Crystal & Symmetry & Case & experimental value & Theory & Remark & Result \\
\hline
RbHgGaF6 & P312 & - & - & r²SCAN & - & formation enthalpy -2.53 eV/atom \\
monoclinic TiSnS$_{2}$Te$_{2}$ & C2, No. 5 & - & - & r²SCAN & - & lowest q = 0 optical phonon frequency ν$_{opt}$ (minus sign if imaginary) 25.83 1/cm \\
Mg4Zn3O7 & I4/mmm & - & - & PET-OMAD-S (machine-learned potential) & - & compression modulus 172 GPa \\
monoclinic Zr$_{2}$V$_{2}$CN & P2/m, No. 10 & - & - & r2SCAN+D3(BJ) & - & compression modulus 186 GPa \\
hexagonal lanthanum fluoride sulfide & P$\bar{6}$m2, No. 187 & - & LaSF (P4/nmm): band gap 2.8 eV (optical absorption edge) & PBEsol & - & calculated minimum direct band gap 1.443 eV \\
hexagonal cobalt carbodiimide & P6$_{3}$/mmc, No. 194 & -3% biaxial strain in (0001), no Poisson relaxation & - & r²SCAN & - & density of electronic states g(E) within roughly 0.2 eV on either side of the Fermi level 0.308 states/eV per atom; ΔE vs. the undeformed cell 17.06 meV/atom; average in-plane normal stress (+ tensile, − compressive) -11.03 GPa \\
tetragonal Sc$_{2}$Ge & P4/nmm, No. 129 & - & - & rev-vdW-DF2 & - & density of electronic states g(E) within roughly 0.2 eV on either side of the Fermi level 0.775 states/eV per atom \\
tetragonal InSn & P4/mmm, No. 123 & uniaxial strain ε = -1% along [100] & - & optPBE-vdW & doubtful: the k-mesh, or the interpolation on it, may be too coarse & lowest q = 0 optical phonon frequency ν$_{opt}$ (minus sign if imaginary) 24.18 1/cm \\
orthorhombic Fe$_{6}$Sn$_{3}$Si$_{2}$Ge & Immm, No. 71 & - & - & r²SCAN & - & density of electronic states g(E) within roughly 0.4 eV on either side of the Fermi level 0.641 states/eV per atom; polycrystalline shear modulus in the Voigt-Reuss-Hill approximation 32.10 GPa; polycrystalline Young's modulus (Hill) 91.20 GPa; highest phonon frequency at q = 0 for the cell used in the calculation 286.2 1/cm; mixing energy relative to Fe$_{2}$SnGe and Fe$_{2}$SnSi in the Fm$\bar{3}$m structure 4.784 meV/atom; Hill-averaged Poisson ratio 0.421 \\
Mg3AsClI2 & Pm & - & - & LDA & doubtful & hole effective mass (harmonic mean over directions) 0.485 mₑ \\
HfWO4 & Cmmm & - & - & HSE06 & - & density of electronic states g(E) within roughly 0.2 eV on either side of the Fermi level 0.304 states/eV per atom \\
cubic molybdenum diphosphide & Fd$\bar{3}$m, No. 227 & - & - & PBEsol & - & formation enthalpy 0.64 eV/atom \\
triclinic Sn$_{5}$PbSi$_{4}$Ge$_{2}$ & P1, No. 1 & - & - & HSE06 & - & hole effective mass (harmonic mean over directions) 0.057 mₑ; mixing energy relative to Sn$_{3}$Si$_{2}$Ge and Pb$_{3}$Si$_{2}$Ge in the Imm2 structure 6.916 meV/atom \\
trigonal magnesium hexafluorostannate & P312, No. 149 & - & - & r²SCAN & - & unit-cell edge length a 4.943 angstrom; lattice constant c 4.709 angstrom; density 4.284 g/cm³; mean nearest-neighbour (NN) spacing 1.977 angstrom \\
tetragonal Sr$_{2}$BiH$_{2}$ & I4/mmm, No. 139 & - & - & PBEsol & - & density of electronic states g(E) within roughly 0.2 eV on either side of the Fermi level 0.155 states/eV per atom \\
RbKSe & P42/mmc & - & - & MS-B86bl & - & hole effective mass (harmonic mean over directions) 2.973 mₑ \\